Calculated properties

## Ag$_{3}$AsSe$_{3}$ (#161), ε$_{biax}$ = +2.25% in the (0001) plane
PET-OMat-S+D3(BJ) (machine-learned potential) results
average volume per atom: 22 Å³/atom
measured: unstrained Ag3AsSe3 (R3c): volume = 23.06 Å³/atom (diffraction)

## Al$_{2}$PAs (#115)
DFT-HSE06 results
calculated direct band gap: 2.176 eV

## Ti$_{2}$NbCo$_{8}$Cu (#25), ε$_{biax}$ = -1% in the (001) plane
DFT-r2SCAN results
calculated E$_{g}$: 0.0 eV

## TiWCP (#160)
PET-MAD-S 1.6 (machine-learned potential) results
average volume per atom: 13 Å³/atom

## TiSe$_{2}$, freestanding sheet
RPBE results
remark: doubtful
lowest Γ-point phonon frequency excluding acoustic modes (imaginary reported as negative): 104.1 cm^-1

## SnPtS$_{4}$ (#10), ε$_{biax}$ = +1% in the (100) plane
PBE+D3(BJ) results
remark: without LO-TO splitting
highest phonon wavenumber at q = 0 (without LO–TO splitting): 328 cm^-1

## In$_{4}$Se$_{3}$S (#156)
PET-MAD-S 1.6+D3(BJ) (machine-learned potential) results
remark: without LO-TO splitting
highest phonon wavenumber at q = 0 (without LO–TO splitting): 274 cm^-1

## Nd2SbO2 (I4/mmm), -2% biaxial strain in the (110) plane
DFT-PBE results
remark: doubtful: the cell may not be fully relaxed
average volume per atom: 21 Å³/atom

## BiSbTa$_{2}$O$_{4}$S$_{4}$, freestanding sheet
WC results
remark: doubtful
CBM depth below vacuum: 4.0 eV

## CsRu$_{2}$O$_{6}$ (#227)
MACE-MPA-0 (machine-learned potential) results
compression modulus: 105 GPa

## HfZr$_{3}$O$_{8}$ (#111)
DFT-PBE results
average volume per atom: 11 Å³/atom

## LiPtAuGa (#216)
TPSS results
average volume per atom: 15 Å³/atom